Simulation summary

Ba$_2$Cd$_2$O$_2$SeTe in P3m1 by DFT-r2SCAN (remark: doubtful: two programs disagree under PBEsol) -> average distance from the Cd site to its first coordination shell 2.127 Å
ZrHfS$_3$Te in P3m1, -1% biaxial strain in the (0001) plane by OFR2 -> calculated E$_g$ 0.0 eV
GaAl$_2$P$_3$ in I$\bar{4}$m2, -1.2% uniaxial strain along [001] by SOGGA -> calculated direct gap E$_g$,dir 1.558 eV
In$_2$AlNAs$_2$ in Cm by DFT-PBEsol -> lowest q = 0 optical phonon frequency ν$_{opt}$ (minus sign if imaginary) 61.05 cm^-1
HfS$_3$ in P2$_1$/m by DFT (LDA) -> lowest q = 0 optical phonon frequency ν$_{opt}$ (minus sign if imaginary) 77.40 cm^-1
tetragonal SrTiO3 in I4/mcm, +2% uniaxial strain along [100] by r2SCAN+D3(BJ) -> ⟨ε$_∞$⟩ 5.662, directionally averaged long-wavelength refractive index 2.380; vs measured: unstrained SrTiO3 (Pm-3m): electronic permittivity 6.1 (from refractive index squared), refractive index 2.4028 (at 600 nm)
Y$_2$C in P6$_3$/mmc by r2SCAN+SOC -> volume 23 A^3/atom; vs measured: Y2C (R-3m): volume 22.71 Å³/atom (diffraction)
Sc$_3$Ru$_2$Cu in P4/mmm, on the lattice of Ti3Ru2Cu by rev-vdW-DF2 -> density of electronic states g(E) within roughly 0.2 eV on either side of the Fermi level 0.549 states/eV per atom